DFT results

Compound	Space group	Case	experimental value	Method	Remark	Result
MnTiBr5	Cm	-	-	r²SCAN+U+rVV10	-	ΔE_f -1.31 eV per atom
Cu2Ni(CN)3	Cmc21	compare: elements	-	DFT-PBEsol	-	DFT energy gap at the PBEsol level 0.00 eV
LuAuP	P63/mmc	-	-	DFT-r2SCAN	-	ΔE_f -0.96 eV per atom
Ta2OsB2	P4/mnc	-	-	DFT-PBE	-	shear modulus 166.5 GPa; Young's modulus (Y) 423 GPa
Cs2Sn5S11	P1	spin-restricted	-	DFT-r2SCAN	-	ΔE_f -0.66 eV per atom
Y2WO6	P21	-	Y2WO6 (P212121): volume = 13.01 Å³/atom (diffraction)	DFT-PBE	-	volume 13.6 Å³ per atom
Ti4Ta3V	Im-3m	-	-	DFT-r2SCAN	-	bulk modulus B 118 GPa
RbAlS2	C2/c	-	-	G0W0@r²SCAN, before the exciton	-	calculated fundamental gap from G0W0 without electron–hole interaction 5.55 eV
NbI3Br2	C2/m	-	-	r²SCAN+D4	-	ΔE_f -0.73 eV per atom
AgCuS	Pnma	-	AgCuS (Pmc21): volume = 17.58 Å³/atom (13 K, diffraction)	DFT-PBE	-	volume 18.6 Å³ per atom
RbKVO3	Cmcm	-	-	DFT-r2SCAN	-	ΔE_f -2.28 eV per atom
SrOs2O6	Amm2	-	-	DFT-r2SCAN	-	total magnetic moment per atom 0.00 μB/atom
Cs4Hg2Pb9	I4mm	-	-	DFT-r2SCAN	-	ΔE_f -0.25 eV per atom
CaRu2As2	I4/mmm	-	-	DFT-PBE	-	volume 18.4 Å³ per atom
K3Al3S4I4	C2	-	-	DFT-PBE	-	total magnetic moment per atom 0.00 μB/atom
UAsS	P4/nmm	-	-	DFT-r2SCAN	the magnetic order is undecided	abs((N_↑ − N_↓)/(N_↑ + N_↓)) at E_F 73 %
Ba2SnWO6	Fm-3m	-	-	DFT-HSE06	-	calculated minimum direct band gap 1.65 eV
KNi4Sb2	R-3m	compare: mixture	-	PBEsol against the same mixture	-	ΔE vs. competing-phase mixture (PBEsol) -22 meV/atom
BaCuScSe3	Cmcm	-	-	DD-r²SCANH with spin-orbit coupling	-	calculated band-gap energy 1.56 eV
Hf3Ir3Ge2	Cmcm	-	-	DFT-r2SCAN	-	ΔE_f -0.79 eV per atom
Y3VBe2B12	Pbam	-	-	DFT-r2SCAN	-	bulk modulus B 189 GPa
MgTiNi2Sb2	I-42d	-	-	DFT-r2SCAN	-	volume 17.6 Å³ per atom
BaTa2Se3S	Cmm2	-	-	r²SCAN+rVV10	-	theoretical density 7.59 g/cc; energy relative to competing phases 29 meV/atom; cohesive energy of the solid 5.69 eV per atom
Rb2CuInCl6	Fm-3m	-	-	HSEsol	-	volume 25.2 Å³ per atom